Simulation summary

[DFT (r2SCAN)] tetragonal Y₂Pt₂O₅ [P4₂/m]: lowest zone-centre optic mode frequency (negative when imaginary) = 101.4 1/cm
[HSE06+D3(BJ)] triclinic C₁₈H₁₀F₃NO₆S₄ [P1̄], under an applied pressure of 3 GPa (remark: doubtful: the cell isn't fully relaxed; without LO-TO splitting): highest optical phonon frequency at Γ = 3273 1/cm
[HSE06+D3] β-krypton difluoride [P4₂/mnm], under an applied pressure of 3 GPa: lattice parameter along the a axis = 4.412 Å, cell length c = 5.505 Å, density = 3.775 g cm⁻³, average distance from each atom to its closest neighbor = 1.868 Å, shortest bond length from Kr to its first coordination sphere = 1.868 Å, distance from krypton to the furthest atom in its first coordination sphere = 1.868 Å [expt.: KrF2 (P42/mnm) at ambient pressure: a = 4.585, c = 5.827 Å (193 K); KrF2 (solid) at ambient pressure: density 3.24 g/cm³ (tetragonal, calculated from lattice constants, X-ray)]
[r2SCAN+D3(BJ)] 4Ha-niobium diselenide: ΔHf = -1.0 eV atom⁻¹
[DFT (r2SCAN)] tetragonal ZrNbPt₁₂Sb₂ [I4/mmm]: density = 17.57 g cm⁻³, average distance from each atom to its closest neighbor = 2.801 Å, lattice parameter along the a axis = 8.098 Å, cell length c = 7.981 Å, average Pt-site bond length (12 nearest neighbors) = 2.850 Å
[DFT (r2SCAN)] hexagonal Mg₆CuGa₂ [P6̄2m]: bulk elastic modulus = 54 GPa
[DFT (PBEsol)] tetragonal CuC₄N₆ [P4₂/mnm]: lowest zone-centre optic mode frequency (negative when imaginary) = -41.82 1/cm
[DFT (PBEsol)] hexagonal CeZnIn [P6₃/mmc], under biaxial strain of +2.25% in the (112̄0) plane, other dimensions fixed: average distance from each atom to its closest neighbor = 2.934 Å, shortest bond length from Ce to its first coordination sphere = 3.271 Å, distance from cerium to the furthest atom in its first coordination sphere = 3.502 Å
[DFT (r2SCAN)] tetragonal Zr₃Pt₄P₄ [I4̄2m]: atomic volume = 19 Å^3/atom
[hybrid DFT (HSE06)] rhombohedral Sc₃InO₆ [R3], cell parameters taken from Sc₃VO₆: calculated smallest direct gap = 6.022 eV, median of the optical transition energies = 10.04 eV
[hybrid DFT (HSE06)] monoclinic BaP₃ [P2₁/c] (remark: doubtful): me* = 0.68 m0
[DFT (r2SCAN)] orthorhombic Ag₂HgSiSe₄ [Pmn2₁]: density = 6.114 g cm⁻³, average distance from each atom to its closest neighbor = 2.414 Å, lattice parameter along the a axis = 8.109 Å, unit-cell edge length b = 7.326 Å, cell length c = 6.952 Å, average Ag-site bond length (4 nearest neighbors) = 2.650 Å
[DFT (PBEsol)] hexagonal Ba₅Ga₅Sn [P6̄m2]: N(E) within ~0.4 eV of EF = 0.443 states/eV per atom
[DFT (r2SCAN)] triclinic SrCa₃SiGe [P1]: ΔHf = -0.6 eV atom⁻¹
[SevenNet-l3i5 (machine-learned potential)] trigonal SnPt₂S₃Se₃ [P3m1] (remark: doubtful: it includes the strain energy of another functional's geometry): ΔHf = -0.3 eV atom⁻¹
[M06-2X] 3R-tungsten disulfide [R3m]: calculated smallest direct gap = 4.288 eV [expt.: smallest direct gap 2.06 eV (3R, 77 K, A exciton transition energy, exciton binding not added)]